| Formula | Symmetry | Case | Method | Remark | Result | experiment |
|---|---|---|---|---|---|---|
| TaNbPN | P1 | - | PET-MAD-S 1.6 (machine-learned potential) | - | average volume per atom 13.5 Å³/atom | - |
| MoW<sub>2</sub>Si<sub>5</sub>Ge | C2, monoclinic | - | DFT (PBEsol) | - | heat of formation -0.36 eV per atom | - |
| Ni<sub>7</sub>Pt | C2/m, monoclinic | Pd at the Ni position (Pd<sub>Ni</sub>) (site 4 of 4), dopant: Pd, 14.3% | r2SCAN meta-GGA | - | density of states within about 0.4 eV of the Fermi energy 1.091 states/eV per atom; DOS spin polarization near E<sub>F</sub> -72.26 %; total magnetic moment per cell 5.237 μ_B; largest on-site spin moment 0.899 μ_B | - |
| C54 titanium disilicide(001) slab | - | film thickness 8.6 Å | r2SCAN meta-GGA | - | WF 3.65 eV | TiSi2 (Fddd): work function = 3.95 eV |
| NbTaLi<sub>2</sub>S<sub>6</sub> | Pmc2<sub>1</sub>, orthorhombic | Hf at the Ta position (Hf<sub>Ta</sub>), substituted fraction x = 1/4 | DFT (PBE) | - | lattice parameter a 3.468 Å; b-axis length 15.46 Å; lattice constant c 7.821 Å; ⟨d⟩ from the doped site to its 6 NNs 2.542 Å; change in cell volume per atom 0.113 % | - |
| PtPBr | P3m1, trigonal | neutral Pt antisite on the Br site (Pt<sub>Br</sub>), 27-atom supercell | PBE+rVV10L | - | density of states within about 0.4 eV of the Fermi energy 0.184 states/eV per atom | - |
| Mo<sub>3</sub>WS<sub>6</sub>Se<sub>2</sub> | P3m1, trigonal | Sb at the Se position (Sb<sub>Se</sub>) (next to 3 W), substituted fraction x = 1/6 | PBE+D3(BJ) | doubtful: the moment doesn't fit the electron count, so bands are partly filled on this k-mesh | total magnetic moment per cell 0.625 μ_B; largest on-site spin moment 0.093 μ_B | - |
| SrTiO3 | P4/mbm | F substituting for O (site 2 of 2), 1 in 18 | DFT (PBEsol) | - | substitution energy E<sub>sub</sub> -0.42 eV | - |
| HfWN2 | P-6m2 | - | r2SCAN meta-GGA | - | density of states within about 0.2 eV of the Fermi energy 0.121 states/eV per atom | - |
| Al4P3As | Pm | neutral P vacancy (site 1 of 3), 32-atom cell, from the pure elements | DFT (PBEsol) | - | energy of formation 4.28 eV | - |
| ZnGe2SiTe2 | R3m | - | DFT-LDA | - | average volume per atom 25.3 Å³/atom | - |
| brizziite (sodium antimonate) | - | (11-20)-oriented surface, film thickness 10.7 Å | PET-OMAD-S (machine-learned potential) | - | surface energy σ 1.06 J/m² | - |
| RuScBiTiO<sub>6</sub> | R3, rhombohedral | - | DFT (PBEsol) | - | crystal density 6.905 g/cc; ⟨d<sub>NN</sub>⟩ 1.996 Å; lattice parameter a 5.230 Å; lattice constant c 15.19 Å; mean interatomic distance between scandium and its 6 nearest neighbouring atoms 2.102 Å; mean interatomic distance between ruthenium and its 6 nearest neighbouring atoms 2.125 Å | - |
| SrBa<sub>3</sub>F<sub>4</sub>Cl<sub>4</sub> | I4mm, tetragonal | - | SevenNet-l3i5+D3(BJ) (machine-learned potential) | - | aggregate shear-wave velocity V<sub>S</sub> 2.025 km s⁻¹; elastic Debye temperature θ<sub>D</sub> 238.6 K | - |
| rock-salt scandium nitride(001) slab | - | film thickness 6.8 Å | WC | doubtful: the gap is so narrow that the bands may be crossed or inverted | computed E<sub>gap</sub> 0.08 eV | bulk ScN (Fm-3m): band gap = 0.9 eV |
| InAlN<sub>2</sub>(110) slab | P4/mmm, tetragonal | film thickness 4.4 Å | HSE06@PBE | - | VBM depth below vacuum 4.46 eV | - |
| NaNO<sub>2</sub> (sodium nitrite) | Imm2, orthorhombic | - | MACE-MPA-0+D3(BJ) (machine-learned potential) | - | average volume per atom 13.3 Å³/atom | volume = 13.92 Å³/atom (diffraction) |
| WMoN2 | P3m1 | O substituting for N (site 4 of 4), 1 in 16 | DFT (PBE) | - | substitution energy E<sub>sub</sub> -1.00 eV | - |
| MoW2S3Te3 | - | sheet | HSE06@PBE | - | computed E<sub>gap</sub> 1.66 eV | - |
| Sn<sub>2</sub>SeS<sub>3</sub> | - | neutral S antisite on the Se site (S<sub>Se</sub>) in a sheet, 36-atom simulation cell, with respect to the elemental phases | PET-OMat-S (machine-learned potential) | - | energy of formation -0.10 eV | - |
| HfPdSi | Pnma | (010) surface, 3.9 Å film | DFT (PBE) | - | ⟨d<sub>NN</sub>⟩ 2.574 Å; slab thickness between the outermost nuclei 2.621 Å; shortest nearest-neighbor distance 2.508 Å | - |
| Rb<sub>2</sub>Cs<sub>2</sub>Cl<sub>3</sub>Br | Pmm2, orthorhombic | neutral Cl vacancy defect (Vac<sub>Cl</sub>) (next to 2 Br, 4 Cl, 4 Cs and 4 Rb), +0.8% biaxial strain in the (100) plane ({110} in the parent tetragonal cell), 32-atom supercell | r2SCAN meta-GGA | - | total magnetic moment per cell 1 μ_B; largest on-site spin moment 0.019 μ_B | - |
| Al<sub>4</sub>NiPtIrRu | Pmmm, orthorhombic | - | DFT (PBE) | - | density of states within about 0.4 eV of the Fermi energy 0.321 states/eV per atom | - |
| Sb<sub>2</sub>Se<sub>2</sub>Te | R3m, rhombohedral | 2D form, 3 ML | PBE+D3 | - | energy of cleavage 0.39 J/m² | - |
| beta-Ga2Se3 | Cc | neutral Ga vacancy (site 2 of 2), 30-atom cell, Se-rich | PET-OMat-S (machine-learned potential) | - | energy of formation 1.26 eV | - |
| γ-CuTi(001) slab | - | film thickness 5.8 Å | DFT-LDA | doubtful: it includes the strain energy of another functional's geometry | surface energy σ 3.03 J/m² | - |
| rutile VO2 | P42/mnm | (100) surface, 11.3 Å film | RPBE | - | density of states within about 0.2 eV of the Fermi energy 0.421 states/eV per atom; DOS spin polarization near E<sub>F</sub> 99.13 %; largest on-site spin moment 1.288 μ_B | - |
| NiCoFe | Imm2, orthorhombic | - | DFT (PBEsol) | - | lattice parameter a 2.439 Å; b-axis length 3.522 Å; lattice constant c 7.454 Å; crystal density 8.998 g/cc; ⟨d<sub>NN</sub>⟩ 2.439 Å; shortest nearest-neighbor distance 2.439 Å | - |
| Al2AsSb | P-4m2 | - | HSEsol | - | computed E<sub>gap</sub> 1.79 eV | - |
| GeSc<sub>2</sub>Se<sub>2</sub>Te<sub>2</sub>(100) slab | Imm2, orthorhombic | film thickness 5.6 Å | DFT (PBEsol) | - | computed direct band gap 1.104 eV | - |
| GaInSSe | R3m, rhombohedral | - | PBE+D3(BJ) | - | lattice parameter a 3.804 Å; lattice constant c 24.01 Å; crystal density 4.895 g/cc; ⟨d<sub>NN</sub>⟩ 2.512 Å; average spacing between adjacent layers 8.003 Å | - |
| CaMgSi (calcium magnesium silicide) | P-6m2, hexagonal | (11-20)-oriented surface, film thickness 11.4 Å | DFT (PBEsol) | - | ⟨d<sub>NN</sub>⟩ 2.793 Å; slab thickness between the outermost nuclei 9.872 Å; shortest nearest-neighbor distance 2.587 Å | - |